Simulation summary

orthorhombic AlB3P2Sb2 [No. 35], pressure: 3 GPa; r2SCAN (remark: without LO-TO splitting); highest zone-center phonon: 645 cm⁻¹
orthorhombic ordered K0.5Li0.5CuBr2 [No. 23], -0.5% strain applied along the [010] axis; r2SCAN; energy relative to the unstrained cell: 0.032 meV/atom; uniaxial stress, positive in tension: -0.072 GPa
cubic CaCd3 intermetallic [No. 221]; r2SCAN; density of states within about 0.2 eV of the Fermi level: 0.545 states/eV per atom; mean Fermi velocity: 8.536 10⁵ m/s; Drude plasma energy (mean over directions): 7.535 eV; resistivity times mean free path, ρλ (mean over directions): 9.033 10⁻¹⁶ Ω m²
trigonal strontium lead sulfide Sr2PbS3 [No. 164]; r2SCAN; formation energy: -1.9 eV per atom
Sn2CN4 [Aea2]; PBEsol; lowest optical phonon at the zone centre (negative if imaginary): 37.10 cm⁻¹; mean electronic relative permittivity: 4.475; long-wavelength refractive index (mean over directions): 2.115
CaAgAl4 [F-43m]; PBEsol (remark: doubtful); density of states within about 0.2 eV of the Fermi level: 0.677 states/eV per atom
BaLaN4 [C2]; PET-OMAD-S (machine-learned potential); volume: 17 Å³ per atom
Ir2RhAl3 [Cmmm]; BLYP; volume: 14 Å³ per atom
tetragonal Sn4Pb intermetallic [No. 87]; SOGGA; formation energy: -0.1 eV per atom
tetragonal YV2Ga2 intermetallic [No. 139], pressure: 5 GPa; WC; density of states within about 0.2 eV of the Fermi level: 0.969 states/eV per atom
tetragonal ordered AlP0.75As0.25 [No. 115]; OFR2; volume: 21 Å³ per atom
rhombohedral SrMgNiGa intermetallic [No. 160]; PBEsol; elastic constant C13: 25.76 GPa; elastic constant C33: 43.09 GPa; elastic constant C44: 20.27 GPa; Drude plasma energy (mean over directions): 4.437 eV; Drude plasma energy (in the basal plane): 5.188 eV; Drude plasma energy (along c): 2.284 eV
BrCl [Cmcm], -1% biaxial strain in the (100) plane; PBEsol+D4 (remark: doubtful: it relaxed to a cell whose proportions differ from the given one's by over 8%; without LO-TO splitting); highest zone-center phonon: 284 cm⁻¹
cubic TiNbMo2 intermetallic [No. 225]; LDA; volume: 15 Å³ per atom
SrCO3 [R3m], +0.75% uniaxial strain along [0001]; SevenNet-0 (machine-learned potential); energy relative to the unstrained cell: 0.095 meV/atom; uniaxial stress, positive in tension: 0.301 GPa
In2Ga3As2Sb3 [R3m], +1% biaxial strain in the (10-10) plane, other dimensions held; HSE06; energy relative to the unstrained cell: 2.360 meV/atom; mean in-plane stress, positive in tension: 1.287 GPa
rhombohedral scandium cadmium oxide Sc2CdO4 [No. 160]; r2SCAN+D3(BJ)-ATM; volume: 13 Å³ per atom
tetragonal VCo3Al2 intermetallic [No. 123]; r2SCAN (remark: without LO-TO splitting); highest zone-center phonon: 364 cm⁻¹
tetragonal AgYPd2 intermetallic [No. 123]; HSE06; bulk modulus: 103 GPa
FeAl [Pm-3m]; PBEsol; density of states within about 0.4 eV of the Fermi level: 1.152 states/eV per atom; spin polarisation near the Fermi level: -60.26 %; largest spin moment on one atom: 0.734 μB; vs measured: ordered moment 0 μB (for Fe)
AlGaSnI6 [R3], +1% uniaxial strain along [1-100]; rVV10 (remark: without LO-TO splitting); highest zone-center phonon: 348 cm⁻¹
Ta2Sn2S7Se [P3m1]; r2SCAN+rVV10 (remark: without LO-TO splitting); highest zone-center phonon: 386 cm⁻¹
Ag5Sn [C2]; PBEsol; volume: 18 Å³ per atom
trigonal scandium copper yttrium oxide ScCu2YO4 [No. 164]; PBEsol; elastic constant C33: 331.8 GPa; elastic constant C44: 15.65 GPa; Poisson's ratio (Hill average): 0.371; longitudinal speed of sound in a polycrystal: 6.187 km/s; transverse speed of sound in a polycrystal: 2.800 km/s; elastic Debye temperature: 391.7 K